We ran PBE+D3(BJ) on HfSnSe2Te2 [Pm] and found that its lattice constant a is 6.454 Å, its lattice constant b is 3.803 Å, its lattice constant c is 6.942 Å, its density is 6.923 g/cm³, its mean distance to the nearest neighbour is 2.745 Å and its β of the conventional cell is 90.55 °.

We ran PBEsol on L12 Pt3Zn [Pm-3m, No. 221] and found that its lattice constant a is 3.875 Å, its density is 18.57 g/cm³, its mean distance to the nearest neighbour is 2.740 Å and its shortest distance between two atoms is 2.740 Å. As measured, it has a = 3.893 Å (AuCu3 I type (L1_2)).

When titanium mononitride is calculated with PBEsol, the lattice constant a is 4.206 Å. Experimentally, TiN (Fm-3m) has a = 4.23 Å.

When Al3 Na7 O8 [P-1, No. 2] is calculated with r2SCAN, the lattice constant a is 5.836 Å, the lattice constant b is 7.929 Å and the lattice constant c is 11.26 Å. Experiment gives it a = 7.972, b = 5.851, c = 11.272 Å (X-ray diffraction, on the paper's own axes).

We ran PBE on an In substitutional on Al in Al4 Cu1 Pt1 [I422, No. 97] (1 out of 16) and found that its lattice constant a is 6.177 Å, its lattice constant c is 5.024 Å, its mean distance from the doped site to its 15 nearest neighbours is 3.071 Å and its change in volume per atom is 1.978 %.

We ran PBEsol on a Fe substitutional on Co in B20 cobalt monosilicide (dopant: Fe, 6.25%) and found that its lattice constant a is 4.388 Å, its mean distance from the doped site to its 13 nearest neighbours is 2.511 Å and its change in volume per atom is 0.136 %.

When a P substitutional on C (next to 4 Nb and 2 Ta) in C3 Nb1 Ta2 [I4/mmm, No. 139] (1 out of 15) is calculated with PBEsol, the lattice constant a is 3.170 Å, the lattice constant c is 13.47 Å, the mean distance from the doped site to its 6 nearest neighbours is 2.407 Å and the change in volume per atom is 2.909 %.

When a P substitutional on Se in Hf1 S3 Se1 Zr1 [P3m1, No. 156] (1 out of 4) is calculated with PBE+D3(BJ), the lattice constant a is 3.630 Å, the lattice constant c is 11.49 Å, the mean distance from the doped site to its 3 nearest neighbours is 2.575 Å and the change in volume per atom is -2.036 %.

When Au1 Cu1 Na4 P2 [C2/m, No. 12] is calculated with PBE, the lattice constant a is 6.933 Å, the lattice constant b is 8.729 Å and the lattice constant c is 5.506 Å.

When Al2 C2 Hf1 Nb3 [P3m1, No. 156] is calculated with r2SCAN, the lattice constant a is 3.132 Å and the lattice constant c is 14.07 Å.

We ran r2SCAN on chalcopyrite copper aluminium diselenide [I-42d, No. 122] and found that its lattice constant a is 5.596 Å and its lattice constant c is 11.04 Å. Experiment gives it a = 5.617, c = 10.92 Å (chalcopyrite, 298 K).

We ran PBE on Ge1 Rb2 S3 [C2/m, No. 12] and found that its lattice constant a is 13.79 Å, its lattice constant b is 7.017 Å, its lattice constant c is 9.906 Å and its β of the conventional cell is 125.7 °.

We ran LDA on O4 Ru1 V1 [Cmmm, No. 65] and found that its lattice constant a is 6.468 Å, its lattice constant b is 6.567 Å, its lattice constant c is 2.734 Å, its density is 6.178 g/cm³, its mean distance to the nearest neighbour is 1.887 Å and its shortest distance between two atoms is 1.872 Å.

When C substituting for N (site 6 of 6) in YAlN2 [P3m1] (16.7% C) is calculated with PBEsol, the lattice constant a is 3.230 Å, the lattice constant c is 15.32 Å, the mean distance from the doped site to its 6 nearest neighbours is 2.171 Å and the change in volume per atom is 2.135 %.

When Ge1 Si1 Ti2 [Pm, No. 6] is calculated with PBEsol, the lattice constant a is 7.528 Å, the lattice constant b is 3.622 Å and the lattice constant c is 8.782 Å.

We ran PBEsol on Mn1 Mo4 Ni2 Pt1 [P4/mmm, No. 123] and found that its lattice constant a is 3.734 Å, its lattice constant c is 7.628 Å, its density is 11.73 g/cm³, its mean distance to the nearest neighbour is 2.602 Å and its mean distance from Mn to its 12 nearest neighbours is 2.606 Å.

When FeAsS [P21/c] is calculated with LDA, the lattice constant a is 5.630 Å, the lattice constant b is 5.560 Å, the lattice constant c is 5.654 Å, the density is 6.604 g/cm³, the mean distance to the nearest neighbour is 2.211 Å and the β of the conventional cell is 112.3 °. Experimentally, FeAsS (P21/c) has a = 5.761, b = 5.684, c = 5.767 Å (single crystal, 298 K, single-crystal X-ray diffraction, on the paper's own axes) and a density of 6.162 g/cm³ (arsenopyrite, X-ray density).

We ran PBEsol on Ge1 O4 Ti1 [P2_1/c, No. 14] and found that its lattice constant a is 5.384 Å, its lattice constant b is 4.494 Å, its lattice constant c is 5.356 Å, its density is 5.153 g/cm³, its mean distance to the nearest neighbour is 1.901 Å and its β of the conventional cell is 113.4 °.

We ran PBE on Ga2 Li4 Pd1 Pt1 [R3m, No. 160] and found that its lattice constant a is 4.295 Å and its lattice constant c is 21.05 Å.

We ran PBEsol on a Zn substitutional on Cu in C15b Laves phase MgCu4Sn (1 out of 16) and found that its lattice constant a is 6.988 Å, its mean distance from the doped site to its 6 nearest neighbours is 2.465 Å and its change in volume per atom is 0.763 %.

We ran PBE on an Al substitutional on Si in Ge6 Si1 Sn1 [P3m1, No. 156] (1 out of 4) and found that its lattice constant a is 4.119 Å, its lattice constant c is 13.61 Å, its mean distance from the doped site to its 4 nearest neighbours is 2.501 Å and its change in volume per atom is 0.305 %.

When GST124 [R3m, No. 160] is calculated with rev-vdW-DF2, the lattice constant a is 4.282 Å, the lattice constant c is 41.26 Å, the density is 6.285 g/cm³, the mean distance to the nearest neighbour is 2.992 Å and the mean spacing of the layers is 13.75 Å. In experiments on GeSb2Te4 (stable, layered, R-3m), the density is 6.467 g/cm³ (calculated from lattice parameters).

When Bi substituting for Te (next to 3 Ta) in TaWSe2Te2 [P3m1] (1 in 8) is calculated with r²SCAN+D3(BJ), the lattice constant a is 3.447 Å, the lattice constant c is 13.80 Å, the mean distance from the doped site to its 3 nearest neighbours is 3.007 Å and the change in volume per atom is -0.664 %.

We ran r2SCAN on SrZrO3 [Pnma] and found that its lattice constant a is 5.844 Å, its lattice constant b is 8.218 Å, its lattice constant c is 5.801 Å, its density is 5.408 g/cm³, its mean distance to the nearest neighbour is 2.187 Å and its shortest distance between two atoms is 2.101 Å. In the lab, it shows a = 4.101 Å (perovskite, on the paper's own axes) and a density of 5.48 g/cm³.